First-principles data

| crystal | space group | case | theory | remark | result | lab value |
|---|---|---|---|---|---|---|
| pyrite-type GeN₂ | No. 205 | under biaxial strain of +1% in the (001) plane, other dimensions fixed | G0W0+BSE | - | binding energy of the lowest direct exciton 0.273 eV; refractive index at 589 nm with excitons 2.666 | - |
| CsHgGaF₆ | No. 149 | strained +4.5% in shear between [112̄0] and [11̄00] | HSE06+BSE | - | binding energy of the lowest direct exciton 2.057 eV; energy of the lowest bright exciton 3.756 eV; refractive index at 589 nm with excitons 1.570 | - |
| CS₂ | No. 60 | P = 2 GPa | HSE06+BSE | - | binding energy of the lowest direct exciton 1.546 eV | - |
| LaPO₄ | No. 88 | - | HSE06+BSE | doubtful | binding energy of the lowest direct exciton 1.042 eV; energy of the lowest bright exciton 5.902 eV; refractive index at 589 nm with excitons 1.861 | LaPO4 (monazite, P21/c): refractive index 1.84 (at 589 nm, greatest principal value) |
| Na₃TaF₈ | No. 15 | P = 8 GPa | evGW0+BSE | - | binding energy of the lowest direct exciton 3.254 eV; energy of the lowest bright exciton 8.206 eV; refractive index at 589 nm with excitons 1.474 | - |
| beta-Li₃PO₄ | No. 31 | uniaxial [100] strain of -1% | G0W0+BSE | - | binding energy of the lowest direct exciton 1.341 eV; refractive index at 589 nm with excitons 1.606 | unstrained Li3PO4 (Pmn21): refractive index 1.553 (at 589 nm, least principal value, optical mineralogy) |
| ordered MoS₁.₅Te₀.₅ | - | ultrathin sheet | G0W0+BSE | - | binding energy of the lowest direct exciton 0.493 eV; energy of the lowest bright exciton 1.852 eV | - |
| Mg₃Nb₂O₈ | No. 12 | [100] axis strained by -3%, remaining dimensions unchanged | HSE06+BSE | - | binding energy of the lowest direct exciton 1.650 eV; energy of the lowest bright exciton 4.768 eV; reflectance at 589 nm 10.82 %; refractive index at 589 nm 1.980 | - |
| cubic YOH | No. 216 | - | HSE06+BSE | - | binding energy of the lowest direct exciton 0.455 eV; energy of the lowest bright exciton 5.024 eV; refractive index at 589 nm with excitons 2.312 | - |
| KHBr₂ | No. 166 | - | HSE06+BSE | - | binding energy of the lowest direct exciton 1.204 eV; energy of the lowest bright exciton 4.421 eV; refractive index at 589 nm with excitons 1.779 | - |
| C₈H₂₆In₂N₄ | No. 2 | - | HSE06+BSE | - | binding energy of the lowest direct exciton 1.448 eV; energy of the lowest bright exciton 2.783 eV; refractive index at 589 nm with excitons 1.770 | - |
| Xe | No. 229 | - | HSE06+BSE | - | binding energy of the lowest direct exciton 1.547 eV; energy of the lowest bright exciton 5.832 eV; refractive index at 589 nm with excitons 1.592 | Xe (solid, Fm-3m): exciton binding energy 1 eV (Frenkel exciton, gap minus lowest exciton energy), refractive index 1.49 (40 K) |